Computed values

InKBr₃ [R3, no. 146] was studied in GW (G0W0@r2SCAN), where its calculated band-gap energy equals 3.41 eV.
Within r2SCAN-L, L10 NiFe (+1.2% [001] uniaxial strain) is found to have a calculated band-gap energy of 0.00 eV.
Within SOGGA, Co4PdPt3 [Cm] is found to have a calculated band-gap energy of 0.00 eV.
Within revTPSS, Pd₃Sb [Pm-3m, no. 221] (constrained to the Ni₃Sb lattice) is found to have a calculated band-gap energy of 0.00 eV.
Within r²SCAN, BiLa₃Se₂ [P-3m1, no. 164] (ε_biax = +1.5% in the (0001) plane, all other strains zero) is found to have a calculated band-gap energy of 0.00 eV.
AlCo₄Hf₃ [R-3m, no. 166] was studied in PBEsol+DMFT, where its calculated band-gap energy equals 0.00 eV.
Within HSEsol, In₂O₃ [Cmc2₁, no. 36] (ε_biax = +3% in the (001) plane, all other strains zero) is found to have a calculated band-gap energy of 2.34 eV. Experimentally, unstrained In2O3 (cubic bixbyite, Ia-3) has a band gap of 2.7 eV (single crystal, photoemission).
Within HSE, Sn₂CuNi₈Bi [P3m1, no. 156] is found to have a calculated band-gap energy of 0.00 eV.